compound, symmetry, case, lab value, functional, remark, result
ordered Ba1.5Sr0.5NiPO6, "P-4m2, No. 115", -, -, DFT (r2SCAN), -, refractive index n (λ = 589 nm) 1.928; refractive index n (λ = 193 nm) 2.059; k at 193 nm 0.190
ordered InSe0.5S0.5, "Cm, No. 8", -, -, PET-OMat-S+D3(BJ) (machine-learned potential), doubtful: it relaxed to a cell whose proportions differ from the given one's by over 8%, VRH shear modulus G 16.61 GPa; isotropic Young's modulus in the Voigt–Reuss–Hill (VRH) scheme 42.99 GPa; Poisson's ratio (Voigt–Reuss–Hill average) 0.294
Cs3RhCl6, R-3, -, -, evGW@r²SCAN, -, computed E_gap 5.39 eV
C14H18Au2Cl4N2, "C2/m, No. 12", ε_biax = +0.75% in the (001) plane, -, r²SCAN+D4, -, computed lowest direct bandgap 1.839 eV
CoMn5, "Amm2, No. 38", -, -, DFT-PBEsol, -, N(E) within ~0.2 eV of E_F 1.256 states/eV per atom
Ni4Pt3Co, "Imm2, No. 44", "+2% biaxial strain parallel to (100), zero out-of-plane strain", -, EAM (force field), -, energy difference ΔE with respect to the unstrained lattice 12.34 meV per atom; average in-plane stress (tensile positive) 7.794 GPa
In4CuIr3La2, "P-4m2, No. 115", -, -, optPBE-vdW, -, cell volume per atom 22.6 A^3/atom
Au3BiSe4, I-42m, on the lattice of Ag3BiSe4, -, hybrid DFT (HSE06), -, computed E_gap 0.00 eV
Mn8Ge, "I4/mmm, No. 139", ε_biax = +0.8% in the (001) plane, -, MS-PBEl, -, N(E) within ~0.2 eV of E_F 1.020 states/eV per atom
Ru3Mo3Nb2, "Cmmm, No. 65", -, -, PET-OMat-S (machine-learned potential), -, lowest optical-branch frequency at the BZ center (negative for an imaginary mode) 56.82 1/cm
TiZr3S, "Pm-3m, No. 221", -, -, hybrid DFT (HSE06), doubtful: it includes the strain energy of another functional's geometry, formation energy from the elements -0.47 eV atom⁻¹
AlIrTiMg, "F-43m, No. 216", -, -, DFT (r2SCAN), -, directionally averaged hole effective mass (harmonic mean) 0.791 mₑ; VRH shear modulus G 80.68 GPa; isotropic Young's modulus in the Voigt–Reuss–Hill (VRH) scheme 207.6 GPa; elastic modulus C11 217.3 GPa; elastic modulus C12 134.2 GPa
ZrCoZn5, P4/mmm, -0.8% biaxial strain in the (001) plane, -, MACE-MPA-0 (machine-learned potential), -, energy difference ΔE with respect to the unstrained lattice 0.665 meV per atom; average in-plane stress (tensile positive) -0.831 GPa
In3Al2P5, R3m, -, -, DFT-PBEsol, doubtful, static relative permittivity 12.4
V3HgN2, P63/mmc, -, -, DFT-PBEsol, -, N(E) within ~0.4 eV of E_F 0.710 states/eV per atom
CoTeO, P4/nmm, -, -, DFT (LDA), doubtful: it includes the strain energy of another functional's geometry, formation energy from the elements -0.54 eV atom⁻¹
AuRh7, Fm-3m, +2.4% uniaxial strain along [110], -, DFT (r2SCAN), -, computed E_gap 0.00 eV
MgCdZn2O4, R3m, "+3% biaxial strain in the (11-20) plane, other dimensions held", -, DFT-PBEsol, doubtful: the gap is so narrow that the bands may be inverted, m_e* 0.11 mₑ
Al5In2As4P3, "R3m, No. 160", at 0.5 GPa, -, DFT (r2SCAN), -, cell volume per atom 23.1 A^3/atom
CoRuCaO6, "P-31m, No. 162", -, -, PET-OMat-S (machine-learned potential), -, VRH shear modulus G 33.49 GPa; isotropic Young's modulus in the Voigt–Reuss–Hill (VRH) scheme 88.91 GPa; elastic modulus C11 170.6 GPa; elastic modulus C12 91.40 GPa; elastic modulus C13 53.58 GPa; elastic modulus C33 92.14 GPa
Cd4ZnSe5, I-4, -, -, DFT (r2SCAN), -, cell volume per atom 27.5 A^3/atom
HfTaSnS6, Cm, on the lattice of HfVSnS6, -, rev-vdW-DF2, -, N(E) within ~0.2 eV of E_F 0.234 states/eV per atom
MnTiTe4, "P-3m1, No. 164", ε_biax = -1.5% in the (0001) plane, -, vdW-DF-cx, -, net spin moment 0.46 μB per atom
wurtzite-stannite copper cadmium germanium sulfide, "Pmn2_1, No. 31", "+1% biaxial strain parallel to (010), zero out-of-plane strain", -, PET-MAD-S 1.6 (machine-learned potential), -, energy difference ΔE with respect to the unstrained lattice 2.030 meV per atom; average in-plane stress (tensile positive) 1.604 GPa
IrRu, "Pmma, No. 51", -, -, DFT (r2SCAN), -, cell volume per atom 13.9 A^3/atom
Ni2Ru5Si2Ge2, "P3m1, No. 156", -, -, MACE-MPA-0 (machine-learned potential), -, VRH shear modulus G 33.58 GPa; isotropic Young's modulus in the Voigt–Reuss–Hill (VRH) scheme 95.89 GPa; elastic modulus C11 325.8 GPa; elastic modulus C12 230.6 GPa; elastic modulus C13 144.7 GPa; elastic modulus C33 313.3 GPa
Al2InN2As, "P3m1, No. 156", in the InAl2N2P lattice, -, DFT (r2SCAN), -, nearest-neighbor distance averaged over all atoms 2.041 Å; mean distance between the arsenic site and the 4 closest atoms 2.322 Å
hafnium dioxide (HfO2), "Pbcn, No. 60", -, HfO2 (P21/c): volume = 11.53 Å³/atom (diffraction), MS-PBEl, -, cell volume per atom 12.3 A^3/atom
Sc4AsTe3, "Cmmm, No. 65", -, -, OFR2, doubtful: it includes the strain energy of another functional's geometry, formation energy from the elements -1.32 eV atom⁻¹
ordered PbHgSe0.5Te1.5, "R-3m, No. 166", -, -, optB88-vdW, -, computed E_gap 0.00 eV
Ag2Al2GeO6, C2/m, -, -, SevenNet-l3i5 (machine-learned potential), -, cell volume per atom 11.7 A^3/atom
NiRh4, "R-3m, No. 166", -, -, hybrid DFT (HSE06), doubtful, formation energy from the elements -0.06 eV atom⁻¹